Calculated properties

crystal  space group  case  theory  remark  result  experiment
BaAl$_2$C$_4$N$_8$  P2$_1$2$_1$2  -  DFT-r2SCAN  -  V/N 12.7 Å³/atom  -
CoSb$_3$ (cobalt triantimonide)  Im$\bar{3}$  -  DFT-r2SCAN  -  computed bandgap 0.43 eV  band gap 0.23 eV (skutterudite)
RuGe  Pm$\bar{3}$m  -  DFT-r2SCAN  -  formation energy from the elements -0.21 eV/atom  -
Rb3TlCu4Ge4Se12  P4cc  temperature: 300  Boltzmann equation in PET-MAD, on a structure that the potential relaxed and DFT didn't  -  relative coherence contribution to the lattice thermal conductivity at 300 K (BTE, machine-learned potential) 44.21 %; MLIP-BTE ratio of four-phonon to total scattering for heat-conducting modes at T = 300 K 17.3 %; κ-weighted median phonon MFP (MLIP, BTE, 300 K) 5.2 nm; κ$_{ph}$(300 K) along a from Boltzmann transport with a machine-learned force field 0.31 W m⁻¹ K⁻¹; lattice thermal conductivity κ$_b$ at 300 K from BTE calculations with an ML potential 0.31 W m⁻¹ K⁻¹; MLIP-based BTE lattice thermal conductivity along c at 300 K 0.72 W m⁻¹ K⁻¹  -
AlSbTeS$_2$  Cmc2$_1$  -  optB88-vdW  -  formation energy from the elements -0.57 eV/atom  -
AlIrNb$_6$  Pm$\bar{3}$  (111) facet  DFT-r2SCAN  -  vacuum work function 3.83 eV  -
Sc5Hf2N7  C2/m  -  DFT-r2SCAN  -  magnetization M 0.00 μB per atom  -
Nb$_2$Ta$_9$HfC$_6$  P31m  -  r2SCAN, intrinsic part, bands filled at 300 K  -  spin Hall conductivity σ$_{SH}$ from the r2SCAN meta-GGA -1200 ħ/e S/cm  -
alpha-tin tungstate  -  -  Boltzmann equation in r2SCAN  -  relative coherence contribution to the lattice thermal conductivity at 300 K (BTE, r2SCAN) 33.33 %; κ$_L$ anisotropy (max/min) at 300 K from the r²SCAN phonon BTE 1.17; worst-direction phonon thermal conductivity k$_{ph}$ at 300 K (Boltzmann transport, r2SCAN) 1.62 W m⁻¹ K⁻¹; mean fractional phonon linewidth at T = 300 K from r²SCAN Boltzmann transport calculations 6.81 %; Tr(κ$_L$)/3 at 300 K from DFT (r2SCAN) and the Boltzmann transport equation 1.72 W m⁻¹ K⁻¹  -
BeCd$_2$HgTe$_4$  I$\bar{4}$2m  -  PBEsol, with the gap widened to HSE06's  -  ε$_∞$ (scissor-corrected to the HSE06 gap) 8.3; static dielectric constant with the band gap corrected to the HSE06 value 12.4  -
hexagonal tantalum diboride  -  -  DFT-r2SCAN  -  density ρ 12.30 g cm⁻³; E$_{hull}$ (compound itself excluded from the hull) 65 meV atom⁻¹; cohesion energy 7.46 eV/atom; total density of states (TDOS) at E$_F$ 0.31 per eV per atom  density 12.6 g/cm³ (AlB2 type, X-ray density), cohesive energy 502.9 kcal/mol (derived from the formation enthalpy)
Al$_5$Sc$_3$O$_{12}$  Ia$\bar{3}$d  -  Boltzmann equation in r2SCAN  -  κ$_L$ anisotropy (max/min) at 300 K from the r²SCAN phonon BTE 1.00; mean fractional phonon linewidth at T = 300 K from r²SCAN Boltzmann transport calculations 2.58 %; Tr(κ$_L$)/3 (r2SCAN, T = 300 K) 5.1 W m⁻¹ K⁻¹  -
RbNbO$_3$ (rubidium niobate)  Cc  -  DFT-r2SCAN  without LO-TO splitting  highest phonon wavenumber at q = 0 (without LO–TO splitting) 843 cm^-1  -
ReHf$_2$B$_2$  P4/mbm  -  DFT-r2SCAN  -  V/N 13.0 Å³/atom  -
Mg$_2$Ca$_3$O$_2$N$_2$  R$\bar{3}$m  temperature: 300, grain: 20  Boltzmann equation in PET-MAD, on a structure that the potential relaxed and DFT didn't  -  relative coherence contribution to the lattice thermal conductivity at 300 K (BTE, machine-learned potential) 6.48 %; MLIP-BTE ratio of four-phonon to total scattering for heat-conducting modes at T = 300 K 10.8 %; κ-weighted median phonon MFP (MLIP, BTE, 300 K) 13.9 nm; κ$_{ph}$(300 K) along a from Boltzmann transport with a machine-learned force field 10.77 W m⁻¹ K⁻¹; lattice thermal conductivity κ$_b$ at 300 K from BTE calculations with an ML potential 10.77 W m⁻¹ K⁻¹; MLIP-based BTE lattice thermal conductivity along c at 300 K 7.21 W m⁻¹ K⁻¹  -
Cr$_2$Te$_2$Se  P6$_3$/mmc  -  r2SCAN+rVV10  -  maximum local magnetic moment 3.10 Bohr magnetons; saturation magnetization 0.00 T; lowest energy among non-FM spin configurations, referenced to FM -26 meV per magnetic atom  -
La$_3$Sb$_2$Te  Immm  -  r2SCAN+rVV10  -  formation energy from the elements -1.67 eV/atom  -
AgInSe$_2$O$_8$  C2/m  (001) facet  DFT-r2SCAN  may be polar  surface formation energy 0.86 J/m2  -
BaTi6O13  P-1  -  DFT-r2SCAN  -  V/N 11.5 Å³/atom  volume 11.44 Å³/atom (diffraction)
GdAlSiO  R-3m  -  DFT-r2SCAN  -  V/N 18.0 Å³/atom  -
LiY4N4  I4/mmm  -  DFT-r2SCAN  the magnetic order is undecided  magnetization M 0.11 μB per atom  -
AgCl (silver chloride)  P6$_3$/mmc  -  DFT-r2SCAN  -  V/N 21.5 Å³/atom  AgCl (Fm-3m): volume 21.33 Å³/atom (diffraction)
AuPtTe$_4$  C2/m  -  r2SCAN+rVV10  -  ⟨ε$_2$^inter⟩ (λ = 800–2500 nm) 61.9; spectrally averaged (700–1350 nm) volume-normalised absorption of a small nanosphere in water 2.8 μm² per μm³; spectrally averaged (400–700 nm) volume-normalised absorption of a small nanosphere in water 16.7 μm² per μm³  -
Sn$_4$CuPtIr$_2$Ta$_3$Sr  R3m  -  DFT-r2SCAN  -  formation energy from the elements -0.53 eV/atom  -
GaFe  P4/mmm  -  DFT-r2SCAN  -  bulk modulus B$_0$ 142 GPa  -
wurtzite CdSe  P63mc  carriers: holes  a thermal average over PBEsol's bands (fitted to HSE06's, with spin-orbit coupling)  -  hole conductivity effective mass (HSE06 bands) 0.959 m_e  -
ScSbO$_3$  Pnma  -  TASK  -  computed TASK lowest direct band gap minus fundamental band gap 0.21 eV  -
ThC$_2$N$_4$  Fddd  temperature: 300  Boltzmann equation in the hybrid HSE06  -  HSE06 lattice thermal conductivity κ$_{lat}$ at 300 K, averaged over x, y and z 7.82 W m⁻¹ K⁻¹; lowest directional lattice thermal conductivity at 300 K from the Boltzmann transport equation with HSE06 6.38 W m⁻¹ K⁻¹; anisotropy factor κ$_{lat}$(max)/κ$_{lat}$(min) at T = 300 K from the BTE with the HSE06 hybrid functional 1.35; mode-averaged phonon linewidth normalized by frequency at 300 K with the HSE06 hybrid functional 1.8 %; relative coherence contribution to the lattice thermal conductivity at 300 K (BTE, HSE06) 6.77 %  -
LaInSe2  Fd-3m  -  r2SCAN+rVV10  -  G 19 GPa; E 50 GPa  -
CrTiSi$_4$  F222  -  DFT-r2SCAN  -  G 123 GPa; E 283 GPa  -
Al$_3$Fe$_3$Mn$_2$  C2/m  -  DFT-PBEsol  -  phonon-limited electrical resistivity at 300 K in the lowest-resistivity direction 23.99 μΩ-cm; mean current spin polarization ⟨P⟩ (e-ph scattering only) 46 %; abs(mean current spin polarization), e–ph scattering only 46 %; phonon-limited current spin polarization P, maximized over direction 77 %  -
β-gallium(II) sulfide  -  -  DFT-r2SCAN  -  electronic part of the relative permittivity at the r²SCAN level 6.06  electronic permittivity 6.54 (beta, hexagonal layered, single crystal, in the basal plane, 300 K, refractive index dispersion from transmission and reflection)